[RPBE] trigonal MgSiN2 (space group P3m1, #156), +1.5% (0001) biaxial strain: cell volume per atom = 11.6 Å³ per atom
[DFT-r2SCAN] Cd2SSe (space group P4/mmm): cell volume per atom = 21.7 Å³ per atom
[PBE+D3(BJ)] trigonal Al2NAs (space group P3m1, #156): cell volume per atom = 15.8 Å³ per atom
[GFN1-xTB (tight binding)] Al4P3As (space group Amm2), -2.4% biaxial strain in the (001) plane: cell volume per atom = 20.9 Å³ per atom
[DFT-PBE] Si2CGe (space group R3m): cell volume per atom = 15.4 Å³ per atom
[DFT-PBEsol] α-AlPO4, under 5 GPa: cell volume per atom = 11.6 Å³ per atom; vs lab value: AlPO4 (P3121) at ambient pressure: volume 12.86 Å³/atom (diffraction)
[DFT-PBEsol] PbSiSb2 (space group P3m1): cell volume per atom = 31.9 Å³ per atom
[Tersoff (force field)] GeSi4 (space group C2/m): cell volume per atom = 20.5 Å³ per atom